First-principles data

[BEEF-vdW] ZnTe (P6422), +1.2% biaxial strain in the (11-20) plane (remark: without LO-TO splitting): highest zone-center phonon = 168 cm-1 [measured: unstrained ZnTe (zinc blende, F-43m): highest zone-centre phonon 177 cm⁻¹ (single crystal, 300 K, off-resonance Raman)]
[r²SCAN+rVV10] Ti3Se2 (I4/mmm), on the lattice of Hf3Se2: lowest optical phonon at the zone centre (negative if imaginary) = 68.38 cm⁻¹
[DFT (PBEsol)] SrZnOTe (P63mc): volume = 22.8 Å³/atom
[HSE12s+SOC] NaLa2TaO6 (P21/c), -1.6% biaxial strain in the (010) plane: calculated band gap = 5.93 eV